1. Re2Mo2S5TeSe2 (space group Pm, monoclinic): DFT (LDA) mean density of states in a window of roughly ±0.4 eV centred on E_F 0.447 states/eV per atom
2. CoRh2Se2O2 (space group Imma): DFT-r2SCAN mean density of states in a window of roughly ±0.4 eV centred on E_F 0.440 states/eV per atom
3. Bi10Te3 (space group R-3m, rhombohedral): DFT (LDA) mean density of states in a window of roughly ±0.4 eV centred on E_F 0.173 states/eV per atom
4. Al3In4N6Sb (space group R3m, rhombohedral): DFT-r2SCAN (remark: doubtful) mean density of states in a window of roughly ±0.4 eV centred on E_F 0.085 states/eV per atom
5. Cu2Rh6Ca3Ba (space group R3m, rhombohedral), uniaxial [0001] strain of -1.2%: optB88-vdW mean density of states in a window of roughly ±0.4 eV centred on E_F 0.939 states/eV per atom
6. Co2B (space group I4/mcm), spins alternating (001) planes: DFT (LDA) mean density of states in a window of roughly ±0.4 eV centred on E_F 1.543 states/eV per atom, largest atomic spin magnetic moment 0.126 Bohr magnetons [expt.: Co2B (I4/mcm): ordered moment 0.764 μB (for Co, saturation magnetization)]
7. FeMnCo2Pd8 (space group P-31m): DFT-r2SCAN mean density of states in a window of roughly ±0.4 eV centred on E_F 0.760 states/eV per atom, spin polarization P close to the Fermi level -54.37 %, largest atomic spin magnetic moment 4.040 Bohr magnetons
8. GaBa2Te4 (space group P21/m, monoclinic): DFT-PBEsol mean density of states in a window of roughly ±0.4 eV centred on E_F 0.085 states/eV per atom
9. Zr7HfSi8 (space group Cm, monoclinic): DFT-PBEsol mean density of states in a window of roughly ±0.4 eV centred on E_F 0.298 states/eV per atom
10. Hf10PdPt (space group C2/m), on the lattice of Ti10PdPt: r²SCAN+SOC mean density of states in a window of roughly ±0.4 eV centred on E_F 0.786 states/eV per atom
11. manganese telluride (space group R-3m, rhombohedral): DFT-PBEsol mean density of states in a window of roughly ±0.4 eV centred on E_F 0.437 states/eV per atom, largest atomic spin magnetic moment 3.997 Bohr magnetons [expt.: MnTe (NiAs type, P63/mmc): ordered moment 5 μB (for Mn)]
12. CoNb4P (space group P4/mcc, tetragonal): LAK mean density of states in a window of roughly ±0.4 eV centred on E_F 0.746 states/eV per atom
13. Ti3TaAl2N2 (space group P-3m1), -1.5% uniaxial strain along [11-20]: rSCAN mean density of states in a window of roughly ±0.4 eV centred on E_F 0.364 states/eV per atom
14. Al7Co2Mn2 (space group C2/m, monoclinic): DFT-r2SCAN mean density of states in a window of roughly ±0.4 eV centred on E_F 0.378 states/eV per atom, spin polarization P close to the Fermi level -21.77 %, largest atomic spin magnetic moment 2.640 Bohr magnetons
15. Lu2La2SiGeO (space group Cmcm, orthorhombic): BEEF-vdW mean density of states in a window of roughly ±0.4 eV centred on E_F 0.755 states/eV per atom
16. Sb2CrO2S3 (space group I4/mmm, tetragonal), AFM stacking of FM (101) layers: HISS mean density of states in a window of roughly ±0.4 eV centred on E_F 0.282 states/eV per atom, largest atomic spin magnetic moment 2.915 Bohr magnetons